Calculated properties

Task: estimate the GGA-PBEsol result for B1 strontium telluride.
Answer: bulk modulus B0 36 GPa
Measurements on it find a bulk modulus of 40 GPa (powder, high-pressure X-ray diffraction).

Task: estimate the PET-OMAD-S (machine-learned potential) result for NbWAsP3 (Cm, #8).
Answer: bulk modulus B0 162 GPa

Task: estimate the GGA-PBE result for SnSi4C5 (P3m1, #156).
Answer: bulk modulus B0 188 GPa

Task: estimate the MACE-MPA-0 (machine-learned potential) result for TiMnFe4 (P-6m2).
Answer: bulk modulus B0 118 GPa

Q: What does PBE+D3(BJ) give for In2SeS (P3m1, #156)?
A: The bulk modulus B0 is 30 GPa.

Task: estimate the SevenNet-l3i5 (machine-learned potential) result for In4P2AsSb (Pmm2, #25).
Answer: bulk modulus B0 47 GPa

Task: estimate the GGA-PBEsol result for LuYO3 (P3m1, #156).
Answer: bulk modulus B0 156 GPa

Q: What does PET-OMat-S (machine-learned potential) give for Ga5NP3As (Cm)?
A: The bulk modulus B0 is 79 GPa.

Task: estimate the PBE+D3(BJ) result for Ba3Si2 (P43212).
Answer: bulk modulus B0 34 GPa

Q: What does PET-MAD-S 1.6 (machine-learned potential) give for W5GeSi9 (Fmm2)?
A: The bulk modulus B0 is 199 GPa.

Task: estimate the PET-OMat-S (machine-learned potential) result for tetragonal PdO (P42/mmc).
Answer: bulk modulus B0 158 GPa

Q: What does SevenNet-0 (machine-learned potential) give for TiMoCN (Cm)?
A: The bulk modulus B0 is 237 GPa.

Task: estimate the PBE+D3 result for LiSbTe2 (R-3m, #166).
Answer: bulk modulus B0 37 GPa

Q: What does LDA give for LiPd (Pm-3m, #221) (on the lattice of MgPd)?
A: The bulk modulus B0 is 27 GPa.

Q: What does GGA-PBEsol give for RbCdBr3 (rubidium cadmium bromide) (Pm-3m, #221)?
A: The bulk modulus B0 is 29 GPa.

Q: What does MACE-MPA-0 (machine-learned potential) give for InBi (indium bismuthide) (P63/mmc, #194) (remark: doubtful: it relaxed to a cell whose proportions differ from the given one's by over 8%)?
A: The bulk modulus B0 is 39 GPa.